r2SCAN+rVV10 gives Ca4LiSbAs2O (I4/mcm) a formation energy of -1.64 eV/atom.

r2SCAN predicts that AlSrBa2O4F (P4/nmm) has a formation energy of -3.17 eV/atom.

r2SCAN gives Ni3CuO4 (I4/mmm) a formation energy of -1.00 eV/atom.

r2SCAN predicts that barium aluminate (I-4) has a formation energy of -3.27 eV/atom. Experiment gives BaAl2O4 (P63) a formation enthalpy of -2324 kJ/mol (298 K, Kubaschewski's thermochemical tables).